Computed values

Task: estimate the DFT (PBEsol) result for a neutral vacancy on the Al sublattice (next to 6 Al, 2 Cu and 4 Mo) in Mo2CuAl5 (space group P4/mmm, no. 123) (32-atom host supercell).
Answer: density of states within about 0.4 eV of the Fermi level 0.362 states/eV per atom

Task: estimate the r2SCAN meta-GGA result for TiSi2-type titanium digermanide.
Answer: volume 16 Å³ per atom
In experiments on TiGe2 (Fddd), the volume is 15.97 Å³/atom (diffraction).

Q: What does DFT-LDA give for PtCuAl3 (space group P3m1, no. 156)?
A: The density of states within about 0.2 eV of the Fermi level is 0.203 states/eV per atom.

Task: estimate the revPBE result for HfSn3Se2S6 (space group C2/m, no. 12).
Answer: calculated band gap 0.5 eV

Task: estimate the r²SCAN+D3(BJ) result for a 2D sheet of Bi2Te2Se (space group R-3m, no. 166) (number of layers: 2).
Answer: ionization potential 5.2 eV

Task: estimate the DFT (PBEsol) result for a neutral vacancy on the N sublattice (site 1 of 4) in SnGeSiN4 (space group Cc, no. 9) (28-atom host supercell).
Answer: net spin moment of the cell 0.999 μB and largest spin moment on one atom 0.147 μB

Task: estimate the HSE06 hybrid DFT result for Ge2SiN4 (space group I-42d, no. 122).
Answer: calculated widest gap near the Fermi level 4.171 eV and calculated gap between filled and empty levels 4.171 eV

Q: What does DFT (PBE) give for the (110) surface of B2 PtAl (space group Pm-3m) (15.3 Å film)?
A: The calculated band gap is 0.0 eV.
As measured, bulk PtAl (cubic chiral B20 (FeSi type), P213) has a band gap of 0 eV (metallic, no gap).

Q: What does WC give for the NbVN2 (11-20) surface (space group P3m1, no. 156) (7.8 Å thin film) (remark: doubtful: it includes the strain energy of another functional's geometry)?
A: The surface energy is 1.7 J/m².

Task: estimate the DFT (PBEsol) result for the TiPtSi2 (100) surface (space group Pmn2_1, no. 31) (3.5 Å thin film).
Answer: surface energy 1.7 J/m²

Task: estimate the SevenNet-l3i5 (machine-learned potential) result for MgZn3CdO5 (space group Cm).
Answer: formation energy -1.6 eV per atom

Q: What does r²SCAN+D3(BJ) give for Cs2H4AsPO8 (space group Pm, no. 6)?
A: The mean electron effective mass is 0.56 electron masses.

Q: What does r²SCAN+D3(BJ) give for the Cd2ZnS2Se (100) surface (space group I-4m2, no. 119) (8.1 Å thin film) (remark: doubtful: it includes the strain energy of another functional's geometry)?
A: The surface energy is 0.5 J/m².

Q: What does r2SCAN meta-GGA give for the CrMoCN (11-20) surface (space group P3m1, no. 156) (4.2 Å thin film) (remark: doubtful)?
A: The work function is 4.3 eV.

Task: estimate the DFT-LDA result for a 2D sheet of AsSbSTe2 (+1.6% in-plane biaxial strain).
Answer: lattice constant a 4.037 Å and height between the outermost atoms 6.746 Å

Q: What does r2SCAN meta-GGA give for the B3N2P (11-20) surface (space group P3m1, no. 156) (6.9 Å thin film) (remark: doubtful: it includes the strain energy of another functional's geometry)?
A: The surface energy is 0.5 J/m².